{"formula": "fcc Au", "experimental value": "C44 = 42 GPa (fcc, 298 K), Poisson's ratio = 0.42 (fcc), longitudinal speed of sound = 3100 m/s, transverse speed of sound = 1.2 km/s (polycrystal, 295 K), Debye temperature = 165 K (fcc)", "xc": "PBE", "elastic tensor component C44 [GPa]": 30.55, "VRH Poisson's ratio": 0.432, "longitudinal sound speed in the polycrystalline material [km/s]": 3.091, "S-wave velocity of the polycrystalline material [km/s]": 1.070, "Debye temperature ΘD from the average sound velocity [K]": 138.6}
{"formula": "C₄ThZn₄", "sg": "I4/m", "xc": "PET-OMat-S (machine-learned potential)", "lowest q = 0 optical phonon frequency ν_opt (minus sign if imaginary) [cm-1]": 46.86}
{"formula": "Mn3AlB6O15", "sg": "R3", "xc": "r2SCAN", "magnetization M [μB per atom]": 0.48}
{"formula": "Li3Bi", "sg": "P63/mmc", "case": "+2.4% uniaxial strain along [11-20], other dimensions held", "xc": "PET-OMat-S (machine-learned potential)", "remark": "without LO-TO splitting", "highest phonon wavenumber at q = 0 (without LO–TO splitting) [cm-1]": 388}
{"formula": "BaHfTi2O7", "sg": "Imma", "xc": "LAK", "remark": "doubtful: it includes the strain energy of another functional's geometry", "ΔEf [eV per atom]": -3.39}
{"formula": "ordered In₀.₅Ga₀.₂₅Al₀.₂₅Sb", "sg": "P-4m2", "case": "+2% uniaxial strain along [001]", "xc": "MACE-MPA-0 (machine-learned potential)", "mean atomic volume [Å³ per atom]": 33.0}
{"formula": "cubic CuIr₂S₄", "case": "-4.5% biaxial strain in the (001) plane, other dimensions held", "experimental value": "unstrained CuIr2S4 (triclinic charge-ordered low-temperature phase, P-1): band gap = 0.15 eV (single crystal, infrared reflectance)", "xc": "PBE", "calculated band gap [eV]": 0.00}
{"formula": "Si2GeO6", "sg": "C2", "xc": "PBEsol", "mean atomic volume [Å³ per atom]": 13.1}
{"formula": "A15 Ti3Ir", "sg": "Pm-3n", "case": "-0.8% uniaxial strain along [111]", "xc": "PET-MAD-S 1.6 (machine-learned potential)", "lowest q = 0 optical phonon frequency ν_opt (minus sign if imaginary) [cm-1]": 120.7}
{"formula": "Ti2PtNiSi4", "sg": "Pm", "case": "+0.5% biaxial strain in the (001) plane", "xc": "LDA", "mean atomic volume [Å³ per atom]": 14.2}
{"formula": "NbSe₆Sr₂Ti", "sg": "P4/mmm", "xc": "SevenNet-l3i5 (machine-learned potential)", "ΔEf [eV per atom]": -1.20}
{"formula": "O₅Ta₂", "sg": "I4/mmm", "experimental value": "O5Ta2 (phase not stated): band gap = 4.1 eV (approximate value)", "xc": "PBE0@PBE", "calculated band gap [eV]": 4.12}